Experiment gives Ac2O3 (P-3m1) a volume of 18.16 Å³/atom (diffraction). According to r²SCAN+rVV10, actinium oxide (Ac2O3) [Pnma] has a V/N of 18 A^3/atom.